Cd6S2SeTe3 (space group #156), -0.8% biaxial strain in the (10-10) plane
functional: HSE
cell length c: 21.60 Å
D_calc: 5.436 g/cm^3
avg. NN distance rNN: 2.656 Å
minimum first-shell coordination distance d_min of Te: 2.778 Å
maximum first-shell bond length around tellurium: 2.824 Å
ε⊥ (normal to the (10-10) plane): 0.788 %

Fe5Ge (space group P-3m1), +1% biaxial strain in the (11-20) plane
functional: PET-OMat-S (machine-learned potential)
volume per atom: 11.9 A^3/atom

VHf3Se8 (space group #166)
functional: DFT-LDA
remark: doubtful
density of states within about 0.4 eV of the Fermi energy: 0.396 states/eV per atom
maximum atom-resolved spin moment: 1.118 μ_B

magnesium metastannate (MgSnO3) (space group #99)
functional: MACE-MPA-0+D3(BJ) (machine-learned potential)
volume per atom: 13.6 A^3/atom

Co3ZrV2 (space group #123)
functional: GGA-PBEsol
D_calc: 8.007 g/cm^3
avg. NN distance rNN: 2.467 Å
lattice constant a: 2.866 Å
cell length c: 9.337 Å
avg. NN distance at the V site (8 neighbors): 2.430 Å

Nb2VW (space group P4/mmm)
functional: HSE
volume per atom: 16.1 A^3/atom

Pd2Ir7 (space group #189)
functional: GGA-PBEsol
remark: without LO-TO splitting
maximum zone-center phonon frequency (no LO-TO splitting): 227 1/cm

ZnMgO2 (space group #8)
functional: HSE06@PBE
calculated direct gap Eg,dir: 3.649 eV
observed: ZnMgO2 (alloy, P63mc): band gap = 4.5 eV (film)

ZnNi2AgSc4 (space group #166)
functional: GGA-PBEsol
density of states within about 0.2 eV of the Fermi energy: 0.749 states/eV per atom
G_VRH: 36.37 GPa
VRH Young's modulus: 97.55 GPa
elastic tensor component C11: 155.0 GPa
elastic tensor component C12: 78.77 GPa
elastic tensor component C13: 75.13 GPa

C6H3F5O3Se (space group #2)
functional: rVV10
minimum optical phonon frequency ω_min at the Γ point (imaginary modes negative): 16.97 1/cm

Al4Ni2Mn (space group #166), on the lattice of MnPt2Al4
functional: GGA-PBEsol
density of states within about 0.2 eV of the Fermi energy: 0.672 states/eV per atom
spin polarization near EF: -51.33 %
maximum atom-resolved spin moment: 2.498 μ_B
orbital part of the moment on the most strongly magnetic element: 0.018 μ_B

Al4CuRu2 (space group #166)
functional: mBEEF
calculated electronic band gap: 0.00 eV